Calculated properties

Crystal, Symmetry, Case, Theory, Remark, Result, lab value
ordered NiGe0.5Si0.5, Pmn2_1, "(100) surface plane, film thickness 5.1 Å", DFT (PBE), -, surface energy 1.53 J/m², -
nickel thallium sulfide Ni2TlS2, I4/mmm, "(100) surface plane, film thickness 7.4 Å", DFT (PBE), -, density of states within about 0.2 eV of the Fermi level 0.973 states/eV per atom, -
RbSmTe2, R-3m, -, WC, -, density of states within about 0.2 eV of the Fermi level 2.081 states/eV per atom; mean Fermi velocity 0.704 10⁵ m/s; spin polarisation near the Fermi level 94.72 %; largest spin moment on one atom 5.422 μB, -
SrAg2, Imma, "La substituting for Sr, 25% La", DFT (r2SCAN), -, density of states within about 0.4 eV of the Fermi level 0.489 states/eV per atom, -
TaWS2Se2, P-6m2, "neutral Ta-on-W antisite, 24-atom cell", DFT (LDA), -, density of states within about 0.4 eV of the Fermi level 0.470 states/eV per atom, -
Nb3Au2, I4/mmm, "(001) surface, 22.7 Å film", DFT (PBEsol), -, calculated band gap 0.00 eV, -
2H-WSSe, P6_3mc, "free-standing 2D crystal, 1 monolayer", hybrid DFT (HSE06), -, calculated band gap 2.41 eV, "WSSe (P3m1): optical gap = 1.9 eV (film, 1 layer, 0 K, photoluminescence)"
RuNiSi4, P4/mmm, "(101) surface, 15.9 Å film", DFT (LDA), "doubtful: the cells may differ in a second way, such as a distortion that only some of them made, so their differences needn't come from the stated change", density of states within about 0.2 eV of the Fermi level 0.318 states/eV per atom, -
tantalum vanadium oxide TaVO5, P2_1/m, "(010) surface plane, film thickness 7.4 Å", hybrid DFT (HSE06), -, calculated band gap 3.09 eV, -
pseudobrookite-type Ti3O5, -, "(001) surface plane, film thickness 14.9 Å", MACE-MPA-0 (machine-learned potential), -, surface energy 0.85 J/m², -
CsKBr2, -, "(11-20) film, about 7 Å thick, with Na for the outermost Cs", DFT (PBEsol), -, electron affinity 2.16 eV, -
cesium manganese nickel iodide Cs2MnNiI6, P-3m1, -, DFT (PBE), -, calculated gap between filled and empty levels 0.571 eV, -
yttrium iridium silicide YIr2Si2, I4/mmm, "neutral N in an interstitial position, calculated in a cell of 25 atoms", DFT (LDA), -, density of states within about 0.4 eV of the Fermi level 0.267 states/eV per atom, -
La3ScGe3, P-6m2, -, PW91, doubtful, density of states within about 0.2 eV of the Fermi level 0.307 states/eV per atom, -
Hf3S4Se2, Cm, "sheet, 2 layers", DFT (r2SCAN), -, calculated band gap 1.06 eV, -
ordered HfS0.5Se0.5Te, Pm, -, PBE+D3(BJ), -, lattice constant a 6.324 Å; lattice constant b 3.764 Å; lattice constant c 6.522 Å; density 7.736 g/cm³; mean distance to the nearest neighbour 2.667 Å; β of the conventional cell 90.12 °, -